crystal  space group  case  experiment  functional  remark  result
TaC  F-43m  -  TaC (Fm-3m): volume 11.04 Å³/atom (diffraction)  r2SCAN  -  atomic volume 13.9 Å3/atom
ordered In0.25Sc0.25Al0.5N  P3m1  at 6 GPa  -  PBE  -  ΔV/V0 -3.546 %
La4RhNi6Sb6  Im-3m  -  -  PBE  -  unit-cell parameter a 8.885 Å
TaW2CuAl7  Cm  -  -  PBE  doubtful: the average over energy may be far from the value at the Fermi level itself, and can even change the other way  average DOS within approximately ±0.4 eV of the Fermi level 0.397 states/eV per atom
TaCu  P4/mmm  -  -  r2SCAN  -  atomic volume 14.8 Å3/atom
CoPt6Si  P4/mmm  -  -  PBE  doubtful: it includes the strain energy of another functional's geometry  formation energy from the elements -0.15 eV atom⁻¹
Co6HfZr2Si6  C2/m  +0.8% biaxial strain in the (001) plane  -  CHGNet 0.3.0 (machine-learned potential)  -  atomic volume 13.5 Å3/atom
GeSi2O6  C2  +3% uniaxial strain along [100]  -  PET-OMat-S (machine-learned potential)  -  atomic volume 13.9 Å3/atom
Ru2HgSi  P4/mmm  -1.2% uniaxial strain along [110]  -  PBEsol  -  unit-cell parameter a 2.913 Å; lattice constant c 6.814 Å; mass density 12.38 g cm⁻³; average distance from each atom to its closest neighbor 2.565 Å; shortest Si–neighbor distance in the first coordination shell 2.457 Å; largest Si–ligand distance in the first coordination shell 2.484 Å
ordered Na0.5Li0.5FeO2  Imma  -  -  r2SCAN  -  largest atomic spin magnetic moment 4.090 μ_B
SrCaAsI  Pmm2  +1% biaxial strain in the (001) plane, other dimensions held  -  PBEsol  -  computed smallest direct gap 0.999 eV
LuGa2AlO6  Cm  -  -  PBEsol  -  average electron effective mass 0.34 mₑ
PtO2  Fm-3m  -  PtO2 (phase not stated): formation enthalpy -0.464 eV/atom (298 K)  r2SCAN  doubtful  formation energy from the elements -0.12 eV atom⁻¹
wurtzite ZnS  P63mc  started as wurtzite  band gap 3.91 eV (2H, 2 K, gap at Gamma)  HSEsol  -  computed band gap 3.39 eV
LuScTa2O8  P2  -3% uniaxial strain along [001]  -  PBEsol  -  largest O–ligand distance in the first coordination shell 2.260 Å; ⟨ε⊥⟩ 0.950 %
ordered Cd0.5Zn0.5S0.5Se0.5  R3m  -  Cd0.5Zn0.5S0.5Se0.5 (wurtzite, P63mc): band gap 2.45 eV (film, 300 K, optical transmission)  WC  -  computed smallest direct gap 1.027 eV
Cs2PtI6  Fm-3m  -  volume 38.59 Å³/atom (diffraction)  PBEsol  -  atomic volume 39.9 Å3/atom
Nb3VO8  Cmmm  -  -  PBEsol  not the ground state  net magnetization 0.25 μB/atom
MnP-type FeAs  Pnma  -  volume 13.81 Å³/atom (diffraction)  PBE  -  atomic volume 13.9 Å3/atom
MoReSe3S  -  two-dimensional structure  -  PBEsol  -  average DOS within approximately ±0.2 eV of the Fermi level 0.452 states/eV per atom
ordered TiSe0.5Te1.5  P3m1  -  -  PBE  doubtful: it includes the strain energy of another functional's geometry  formation energy from the elements -0.72 eV atom⁻¹
WMoS4  Pmma  at 1 GPa  -  r2SCAN+rVV10  -  average electron effective mass 0.61 mₑ
half-Heusler TaFeSb  -  -1% biaxial strain in the (001) plane  -  WC  -  direction-averaged hole mass mh (harmonic mean) 0.952 mₑ; E_strain 4.520 meV/atom; ⟨σ∥⟩ (tension positive) -4.074 GPa
ordered Hf0.5Ti0.5S2  P-3m1  +2.4% uniaxial strain along [0001], other dimensions held  -  r2SCAN+rVV10  -  lowest zone-centre optic mode frequency (negative when imaginary) 26.78 1/cm
NbOCl3  P-421m  +3.6% uniaxial strain along [100], other dimensions held  -  rev-vdW-DF2  doubtful  direction-averaged hole mass mh (harmonic mean) 2.950 mₑ
Pt2PdNiSi4  Pm  +2% uniaxial strain along [001], other dimensions held  -  PBE  -  average distance from each atom to its closest neighbor 2.406 Å; shortest Ni–neighbor distance in the first coordination shell 2.375 Å; largest Ni–ligand distance in the first coordination shell 2.930 Å
ordered AlAs0.5Sb0.5  P-4m2  -2% uniaxial strain along [100]  -  SevenNet-l3i5 (machine-learned potential)  -  atomic volume 27.0 Å3/atom
Mn  Fmmm  -  Mn (cubic): density 7.3 g/cm³  PBE  -  unit-cell parameter a 2.757 Å; b 3.995 Å; lattice constant c 4.070 Å; mass density 8.141 g cm⁻³; average distance from each atom to its closest neighbor 2.427 Å
Cs3BrI2  P4/mmm  -  -  PET-OMAD-S (machine-learned potential)  -  lowest zone-centre optic mode frequency (negative when imaginary) 26.34 1/cm
Ba3Al3SiGe2  R32  +4.5% biaxial strain in the (0001) plane  -  PBE  -  average DOS within approximately ±0.2 eV of the Fermi level 0.601 states/eV per atom; ⟨σ∥⟩ (tension positive) 4.101 GPa
HgZn5S6  P3m1  -  -  PET-OMat-S (machine-learned potential)  -  formation energy from the elements -0.68 eV atom⁻¹
Pb3Be3S2Se4  P4mm  -  -  PET-OMat-S (machine-learned potential)  -  formation energy from the elements -0.27 eV atom⁻¹